Computed values

| Crystal | Symmetry | Theory | Remark | Result | experiment |
|---|---|---|---|---|---|
| CaAuIn$_{2}$ | Cmcm, orthorhombic | DFT (r2SCAN) | metallic, and in good metals electrons carry most of the heat | electronic contribution to the thermal conductivity at 300 K (Wiedemann–Franz law) 48 W/mK; ratio of bulk modulus to shear modulus 1.85; longitudinal sound velocity 3.66 km/s; transverse acoustic velocity 2.05 km/s; mean sound velocity v$_{m}$ 2.28 km/s; Debye characteristic temperature 237 K; κ$_{min}$ 0.52 W/mK | - |
| SrLa2IrO6 | P21/c | hybrid DFT (HSE06) | - | computed minimum direct band gap 1.62 eV | - |
| YbPdSb | F-43m | DFT (r2SCAN) | - | cell volume per atom 23.6 Å3/atom | volume 22.58 Å³/atom (diffraction) |
| La$_{3}$AgSiSe$_{7}$ | P6$_{3}$, hexagonal | DFT (r2SCAN) | - | effective mass of holes in the a–b plane 1.3 mₑ; c-axis hole mass m$_{h}$,c 3.8 mₑ | - |